Calculated properties

HfSe2S [P21/m] was studied in optB86b-vdW, where its density equals 6.92 g/cm³ and its E$_{compound}$ − E$_{competing}$ phases equals -10 meV per atom. Within r²SCAN, Sc$_5$Co [#12] is found to have a ΔE$_f$ of -0.1 eV/atom. Within r²SCAN, a (10$\bar{1}$2)-oriented surface of Zr$_5$Ir$_3$ [#193] is found to have a workfunction of 3.9 eV. Within r²SCAN+U, B-site ordered inverse spinel nickel ferrite [#91] is found to have a ΔE$_f$ of -1.6 eV/atom. Experimentally, NiFe2O4 (cubic, Fd-3m) has a formation enthalpy of -1077 kJ/mol. K$_4$BeAs$_2$ [#166] was studied in diffusion Monte Carlo on cohesion (with LDA's fixed nodes), where its DMC cohesive energy equals 2.35 eV/atom. ilmenite-type calcium stannate was studied in HSE06, where its calculated energy gap equals 4.8 eV. As measured, CaSnO3 (R-3) has a band gap of 4.4 eV (powder, optical absorption). Within r²SCAN, CaCr$_2$Se$_4$ [#10] (remark: the magnetic order is undecided) is found to have a net spin moment of 0.9 Bohr magnetons per atom. The (21-32) surface of Mn2Al5 [P63/mmc] was studied in r²SCAN, where its workfunction equals 4.2 eV. Mn$_3$Al$_5$ [#139] was studied in PBEsol+DMFT at 600 K with a fixed double counting, where its magnetic-ion PDOS normalized to the total DOS at the poorer DMFT gap edge (0 when the gap is absent or determined by a wide band) equals 0.00 %. AgCuI$_2$ [#122] was studied in r²SCAN+rVV10, where its bulk modulus B equals 39 GPa. Within r²SCAN, AgGa$_2$Te$_3$I [#8] is found to have a ΔE$_f$ of -0.4 eV/atom. Within HSE06, InAlTe$_3$ [#8] is found to have a calculated energy gap of 1.3 eV. Within r²SCAN+rVV10, a (130)-oriented surface of FeIr$_5$ [#65] is found to have a workfunction of 5.0 eV. Ti2AlB6 [P6/mmm] was studied in r²SCAN, where its net spin moment equals 0.0 Bohr magnetons per atom. Within r²SCAN, YCr$_2$B$_6$ [#71] (NSP calculation) is found to have a ΔE$_f$ of -0.5 eV/atom. NaAu$_3$O$_4$ [#223] was studied in r²SCAN, where its net spin moment equals 0.0 Bohr magnetons per atom. Within r²SCAN, Er6Cu16Al7 [Fm-3m] is found to have a ΔE$_f$ of -0.4 eV/atom. antiperovskite Sr$_3$SbN was studied in r²SCAN+rVV10, where its density equals 4.81 g/cm³, its E$_{compound}$ − E$_{competing}$ phases equals -105 meV per atom and its crystal binding energy relative to isolated atoms equals 3.85 eV/atom. phosphorus [#12] was studied in r²SCAN+D4, where its net spin moment equals 0.0 Bohr magnetons per atom. A (110)-oriented surface of AgCd$_2$GaSe$_4$ [#121] was studied in r²SCAN+rVV10, where its specific surface energy equals 0.5 J m⁻². Th2TiAl3 [R-3m] was studied in r²SCAN, where its density equals 7.54 g/cm³, its E$_{compound}$ − E$_{competing}$ phases equals -3 meV per atom, its crystal binding energy relative to isolated atoms equals 4.96 eV/atom and its electronic DOS g(E$_F$) equals 0.89 per eV per atom. Within r²SCAN+rVV10, Cs1 Na2 O6 Pr1 Sb2 [No. 147] (remark: 4f levels left out) is found to have a calculated minimum vertical gap between the valence and conduction bands of 3.54 eV. Zr$_2$Mn$_{12}$GaSn$_{11}$ [#187] was studied in r²SCAN, where its bulk modulus B equals 73 GPa. Within derived from the RPA on the spins' coupling (on r²SCAN+U's orbitals), Ca3CoNb2O9 [P21/c] (remark: too small to rank the orders) is found to have an energy gain of the best antiparallel spin arrangement over parallel alignment in the random phase approximation of 1.1 meV per magnetic atom.